DFT results

We ran HSE on CaPdSn (P4/nmm) and found that its bulk modulus B is 54 GPa.

When tetragonal ScSbO4 (I4_1/a) is calculated with r²SCAN (remark: doubtful), the harmonic average of the effective mass of holes over crystal directions is 2.826 m_0.

We ran HSE on monoclinic CsVBr6 (C2/m) and found that its calculated minimum vertical band gap is 1.387 eV.

When Zr2FeIn (P4/mmm) is calculated with GGA-PBEsol, the magnetic moment is 0.16 μ_B/atom.

When cubic InPO4 (F-43m) is calculated with r²SCAN, the lowest ω_opt(Γ) (< 0 if imaginary) is -118.7 cm^-1.

When cubic Mo6ZnSi (Pm-3) is calculated with TPSS, the mean atomic volume is 14.8 Å^3/atom.

When HfIn3N4 (Pm-3m) is calculated with PET-OMAD-S (machine-learned potential), the shear sound speed (polycrystalline) is 3.117 km/s and the θ_D from the mean sound velocity is 445.8 K.

When orthorhombic ordered Mg0.2Cd0.2Zn0.6O (Imm2) is calculated with GGA-PBEsol (remark: doubtful), the orientationally averaged electronic relative permittivity ε_r,∞ is 5.397, the mean phonon thermal conductivity κ_ph at a temperature of 300 K is 15.77 W/m·K, the average κ_L at 300 K (isotopically pure) is 16.77 W/m·K and the static refractive index n(0) averaged over directions is 2.323.

We ran GGA-PBEsol on monoclinic AlInSSe2 (Cc) and found that its static dielectric constant is 10.9.

When tetragonal RuPt (P4/nmm) is calculated with WC, the N(E) within ~0.2 eV of E_F is 0.871 states/eV per atom and the average electron speed at the Fermi level is 5.311 10⁵ m/s.

When hexagonal Cu3Sn (P6_3/mmc) (-2% isotropic strain within the (0001) plane) is calculated with r²SCAN, the lowest ω_opt(Γ) (< 0 if imaginary) is 93.05 cm^-1.

We ran rVV10 on MgGa2O4 (Cmcm) (remark: doubtful: it includes the strain energy of another functional's geometry) and found that its formation energy is -2.17 eV atom⁻¹.

We ran rVV10 on CdGe2I6 (C2/m) and found that its bulk modulus B is 20 GPa.

We ran r²SCAN on orthorhombic Al2PSbO8 (Cmmm) and found that its formation energy is -2.40 eV atom⁻¹.

We ran HSE on tetragonal Ti5W3 (P4/mmm) and found that its mean atomic volume is 16.5 Å^3/atom.

We ran HSE on AuPd3 (I4/mmm) (on the lattice of AuCu3) and found that its calculated band gap is 0.00 eV.

When rhombohedral BaMoF6 (R-3m) is calculated with WC, the formation energy is -3.11 eV atom⁻¹.

When Pb3Sn3S4Se2 (P3m1) is calculated with r²SCAN (remark: without LO-TO splitting), the highest-frequency Γ mode without LO–TO splitting is 233 cm^-1.

We ran r²SCAN on tetragonal ordered Hf0.5Ti0.5Au (P4mm) (-0.75% isotropic strain within the (001) plane) and found that its N(E) within ~0.2 eV of E_F is 0.487 states/eV per atom, its average electron speed at the Fermi level is 4.631 10⁵ m/s, its elastic strain energy is 1.186 meV atom⁻¹ and its ⟨σ_∥⟩ (tension positive) is -1.460 GPa.

We ran r²SCAN on orthorhombic TiPd5 (Cmmm) (remark: without LO-TO splitting) and found that its highest-frequency Γ mode without LO–TO splitting is 217 cm^-1.

When tetragonal Sr2In2O5 (P4/mmm) is calculated with GGA-PBEsol, the elastic stiffness c11 is 165.8 GPa, the elastic stiffness c12 is 179.4 GPa, the elastic stiffness c13 is 58.79 GPa, the elastic stiffness c33 is 128.4 GPa and the elastic stiffness c44 is 27.73 GPa.

We ran HISS on TlHIBr (Ima2) and found that its calculated band gap is 2.85 eV.

When hexagonal CaIrP (P-6m2) is calculated with r²SCAN, the formation energy is -1.02 eV atom⁻¹.

When trigonal K2Mg2Si2O7 (P-31m) is calculated with GGA-PBEsol, the mean atomic volume is 11.3 Å^3/atom.

When monoclinic BeZn3Te3S (Cm) is calculated with GGA-PBEsol, the lowest ω_opt(Γ) (< 0 if imaginary) is 65.57 cm^-1, the orientationally averaged electronic relative permittivity ε_r,∞ is 8.155 and the static refractive index n(0) averaged over directions is 2.856.

When CuAl2-type FeGe2 (under an applied pressure of 9 GPa) is calculated with AM05, the calculated band gap is 0.00 eV. Measurements on FeGe2 (I4/mcm) at ambient pressure find a band gap of 0 eV (metallic, no gap).

When monoclinic AgSbSe (C2/m) is calculated with HSE, the mean atomic volume is 26.9 Å^3/atom.

When monoclinic BiSbTe5 (Cm) ([010] axis strained uniaxially by -3%) is calculated with DD-r²SCANH, the calculated minimum vertical band gap is 1.060 eV.

When AsGa3N4 (R3m) is calculated with r²SCAN, the lowest ω_opt(Γ) (< 0 if imaginary) is -60.70 cm^-1.

We ran HSE on monoclinic SrPbCdO2Br2 (Cm) and found that its calculated band gap is 3.89 eV.

When cubic LiAgSe (F-43m) is calculated with r²SCAN, the mean atomic volume is 20.0 Å^3/atom.

We ran PET-OMat-S (machine-learned potential) on hexagonal Hf3Ru3BP2 (P-62m) and found that its bulk modulus B is 206 GPa.